Computed values

Q: What does r²SCAN+D3(BJ) give for Ti2SeS5 (Pm)?
A: The E_form is -1.2 eV/atom.

Q: What does PBEsol give for a neutral rhodium-on-tungsten antisite defect (Rh_W) in orthorhombic Co₄MoRh₂W (Amm2, orthorhombic) (32-atom cell, from the pure elements)?
A: The formation enthalpy is 1.4 eV.

Task: estimate the HSE06 result for a (110)-oriented tetragonal Ag₃RhZn₄ surface (P4/mmm, tetragonal) (6.5 Å film).
Answer: computed band gap 0.0 eV

Task: estimate the rev-vdW-DF2 result for a neutral silver-on-rhodium antisite defect (Ag_Rh) in rhombohedral AgBa₈Rh₃ (R-3m, rhombohedral) (24-atom cell, from the pure elements) (remark: doubtful: it includes the strain energy of another functional's geometry).
Answer: formation enthalpy -0.2 eV

Task: estimate the PBEsol result for monoclinic Cd₃O₈Zn₅ (Pm, monoclinic).
Answer: mean atomic volume 13 Å3/atom

Task: estimate the MACE-MPA-0 (machine-learned potential) result for tetragonal Ni₂ScTi (P4/mmm, tetragonal).
Answer: bulk modulus K 116 GPa

Task: estimate the PBEsol result for a (11-20)-oriented rhombohedral AuNi₂PtSc₄ surface (R-3m, rhombohedral) (9.1 Å film).
Answer: N(E) within ~0.2 eV of E_F 0.727 states/eV per atom

Task: estimate the PBEsol result for a (100) film of ScNi2B2C (about 8 Å thick (on the ordered crystal's own axes), with Cu for the outermost Ni).
Answer: vacuum work function 4.5 eV

Q: What does PBEsol give for aluminum substituting for tin (Al_Sn) in tetragonal Ni₃Sn (I4/mmm, tetragonal) (1 in 8)?
A: The substitutional energy is -0.8 eV.

Q: What does TM give for monoclinic AgAuCaGeS₂Se₂ (C2, monoclinic)?
A: The conduction-band effective mass is 0.31 mₑ.

Q: What does rev-vdW-DF2 give for a nanosheet of monoclinic GeS₂Se₂Sn (P2₁/m, monoclinic) (3 layers) (remark: doubtful)?
A: The conduction-band effective mass is 0.28 mₑ.

Q: What does GW (G0W0@PBE) give for selenium substituting for oxygen (Se_O) (site 4 of 4) in β-Li₃O₄Ta (C2/c, monoclinic) (1 in 16)?
A: The computed largest energy gap near the Fermi level is 4.569 eV and the computed highest occupied to lowest unoccupied eigenvalue gap is 4.569 eV.
When undoped Li3O4Ta (C2/c) is measured, the smallest direct gap is 4.85 eV (diffuse reflectance).

Task: estimate the optB86b-vdW result for CoRuNi2Si2 (Pmn21) (remark: doubtful: it includes the strain energy of another functional's geometry).
Answer: E_form -0.5 eV/atom

Task: estimate the TASK result for sulfur substituting for tellurium (S_Te) in a sheet of Se₄Te₂Zr₃ (10% S).
Answer: E_vac − E_CBM 4.7 eV

Task: estimate the LDA result for a neutral native chlorine interstitial (Clᵢ) in rhombohedral Cl₆K₂NaSb (R3, rhombohedral) (30-atom cell) (remark: doubtful: the run may have ended in a false, metastable or unconverged electronic or spin state).
Answer: total spin magnetic moment of the cell 0.000 μ_B and largest local spin magnetic moment μ_spin 0.000 μ_B

Q: What does r²SCAN give for a (100)-oriented tetragonal Pb₄SSe₄Sn surface (I4/m, tetragonal) (9.5 Å film)?
A: The E_vac − E_CBM is 3.5 eV.